Calculated properties

Formula & Symmetry & Case & Theory & Remark & Result & lab value \\
\hline
La3AlO6 & Pm & - & SevenNet-l3i5 (machine-learned potential) & - & lowest optical phonon at the zone centre (negative if imaginary) 80.26 cm⁻¹ & - \\
ZrTi3O8 & C222 & -1% uniaxial strain along [001] & rigid-ion Morse (force field) & - & energy relative to the unstrained cell 0.805 meV/atom; uniaxial stress, positive in tension -2.187 GPa & - \\
CuZr2 & No. 12 & (010) plane strained biaxially by -3.6% & DFT (PBE) & - & density of states within about 0.2 eV of the Fermi level 1.064 states/eV per atom & - \\
10H-ZnS & - & - & DFT (PBEsol) & - & mean electron effective mass 0.17 m_e & ZnS (phase not stated): electron mass = 0.28 m_e (at Γ) \\
Co2PtNi2 & R3m & +1.2% biaxial strain in the (0001) plane & DFT (PBEsol) & doubtful & energy relative to the unstrained cell 5.283 meV/atom & - \\
Cd4Be2S3Se3 & No. 156 & - & DFT (PBEsol) & - & hole mass (harmonic mean over directions) 0.392 m_e & - \\
CuInAl4S8 & R3m & -0.5% biaxial strain in the (11-20) plane & SevenNet-0 (machine-learned potential) & - & energy relative to the unstrained cell 0.443 meV/atom; mean in-plane stress, positive in tension -0.756 GPa & - \\
Ni3IrGe2Si2 & No. 107 & -3% axial strain in the [110] direction & DFT (PBE) & - & mean transverse strain 1.369 % & - \\
WC-type NbN & - & - & DFT (PBEsol) & - & density 8.341 g/cm³; mean distance to the nearest neighbour 2.215 Å; lattice constant a 2.934 Å; lattice constant c 2.855 Å; shortest distance from Nb to another atom 2.215 Å & a = 2.95 Å (WC type, Nb-rich limit of homogeneity range); NbN (phase not stated): density = 8.4 g/cm³ (298 K) \\
ordered W0.5Mo0.5O3 & No. 38 & -1.5% axial strain in the [010] direction & DFT (PBE) & - & mean electron effective mass 0.44 m_e & - \\
ZrMoC2 & P4/mmm & - & DFT (r2SCAN) & - & volume 11.6 Å³/atom & - \\
MoP & P-6m2 & - & r²SCAN+rVV10 & - & density of states within about 0.2 eV of the Fermi level 0.367 states/eV per atom; mean Fermi velocity 6.475 10⁵ m/s; Drude plasma energy (mean over directions) 5.541 eV; Drude plasma energy (in the basal plane) 5.214 eV; Drude plasma energy (along c) 6.143 eV; resistivity times mean free path, ρλ (mean over directions) 11.42 10⁻¹⁶ Ω m² & - \\
FeNiSe2 & P-3m1 & - & DFT (PBE) & - & density of states within about 0.2 eV of the Fermi level 1.075 states/eV per atom; mean Fermi velocity 2.558 10⁵ m/s & - \\
CoPtNi2 & No. 10 & - & DFT (PBEsol) & - & lattice constant a 4.376 Å; lattice constant b 2.592 Å; lattice constant c 4.390 Å; density 13.11 g/cm³; mean distance to the nearest neighbour 2.542 Å; β of the conventional cell 109.1 ° & - \\
MgZn2S3 & No. 8 & ordered Imm2 structure & HSEsol & - & calculated band gap 3.58 eV & - \\
Ge6O & No. 162 & P = 5 GPa & DFT (PBE) & doubtful: the k-mesh, or the interpolation on it, may be too coarse & density of states within about 0.2 eV of the Fermi level 0.469 states/eV per atom & - \\
tetragonal PbTiO3 & No. 99 & - & DFT (PBEsol) & - & lowest optical phonon at the zone centre (negative if imaginary) 89.29 cm⁻¹ & - \\
SnGeSi2O8 & No. 10 & - & DFT (PBEsol) & - & bulk modulus 255 GPa & - \\
HgCdSTe & No. 156 & [11-20] axis strained by +1.5%, remaining dimensions unchanged & Stillinger-Weber (force field) & without LO-TO splitting & highest zone-center phonon frequency 343 cm-1 & - \\
CoPd3Si4 & No. 6 & - & DFT (PBE) & doubtful: it includes the strain energy of another functional's geometry & formation energy -0.52 eV/atom & - \\
PtPdNi2Si4 & No. 6 & - & MACE-MPA-0 (machine-learned potential) & - & volume 13.5 Å³/atom & - \\
MgCu2-type CaAl2 & - & P = 1 GPa & DFT (PBEsol) & - & volume 20.6 Å³/atom & CaAl2 (Fd-3m) at ambient pressure: volume = 21.49 Å³/atom (diffraction) \\
cubic SrTiO3 & Pm-3m & -1.6% biaxial strain in the (001) plane & rigid-ion Morse (force field) & - & energy relative to the unstrained cell 5.220 meV/atom; mean in-plane stress, positive in tension -4.446 GPa & - \\
Ta2NbGe3Si3 & No. 5 & +0.5% axial strain in the [100] direction & DFT (PBEsol) & - & lattice constant a 4.874 Å; lattice constant b 8.405 Å; lattice constant c 6.645 Å; density 9.234 g/cm³; mean distance to the nearest neighbour 2.598 Å; shortest distance from Ge to its first shell of neighbours 2.604 Å & - \\